Calculations on scheelite-type lutetium orthovanadate (I41/a) (-3.6% biaxial strain in the (110) plane) with MACE-MPA-0 (machine-learned potential) yield a mean atomic volume of 11.3 Å³/atom. Experimentally, unstrained LuVO4 (I41/amd) has a volume of 12.80 Å³/atom (298 K, diffraction).
Calculations on LaScWO6 (P312) with PBEsol yield a mean atomic volume of 13.7 Å³/atom.
Calculations on CuPS3 (P42/mnm) (at 1 GPa) with r²SCAN yield a mean atomic volume of 20.3 Å³/atom.
Calculations on LaLu2O4 (Cmcm) with r²SCAN yield a mean atomic volume of 14.1 Å³/atom.